PBE+rVV10L gives HfZrSiGeO8 (I-4m2) a volume of 11 Å³ per atom. GGA-PBE gives rhombohedral BaTiO$_{3}$ (ε$_{biax}$ = -1% in the (0001) plane) a volume of 13 Å³ per atom. In experiments on unstrained BaTiO3 (R3m), the volume is 12.83 Å³/atom (diffraction). PBE+U gives Cs2Ni3PbF12 (R-3m) a largest spin moment on one atom of 1.840 μB. PBE0@PBE gives rhombohedral LiBiNF (No. 160) a computed band gap of 2.9 eV. LDA gives monoclinic Cd$_{5}$ZnS$_{5}$Se (No. 3) (uniaxial [001] strain of +3%) a computed band gap of 0.8 eV. LDA gives trigonal Li$_{2}$ScAlO$_{4}$ (No. 164) a mean electron effective mass of 0.47 electron masses. PBE+D3(BJ) gives trigonal HfReS$_{3}$Se (No. 156) (with the lattice vectors of MoReS$_{3}$Se) a density of states within about 0.2 eV of the Fermi level of 0.837 states/eV per atom. GGA-PBE predicts that tetragonal ZrSiTe (No. 129) has a volume of 23 Å³ per atom. Experimentally, it has a volume of 21.58 Å³/atom (diffraction). GGA-PBEsol predicts that monoclinic NaCrO$_{2}$ (No. 12) (under 12 GPa pressure) has a longest distance from O to its first shell of neighbours of 1.973 Å and a change in volume of -7.485 %. GGA-PBE gives monoclinic CoNiO$_{2}$ (No. 10) (ε$_{biax}$ = -3% in the (010) plane) a mean in-plane stress, positive in tension of -7.642 GPa. r²SCAN predicts that a 2D sheet of ordered GaSe$_{0.75}$S$_{0.25}$ (remark: doubtful) has an ionization potential of 6.1 eV. GGA-PBEsol predicts that trigonal Pb$_{2}$GeSe$_{3}$ (No. 164) (P$\bar{3}$m1 site ordering, fraction of unlike pairs = 33%) has a volume of 26 Å³ per atom. PBE+U gives Gd2MnGa8 (P4/mmm) a volume of 19 Å³ per atom. GGA-PBE predicts that RuCoPtSi6 (P3m1) has a volume of 15 Å³ per atom. LAK gives tetragonal K$_{2}$Ca$_{2}$AsBi (No. 99) a bulk modulus of 22 GPa. optB88-vdW gives α-Co (No. 194) a lowest optical phonon at the zone centre (negative if imaginary) of 151.2 cm⁻¹.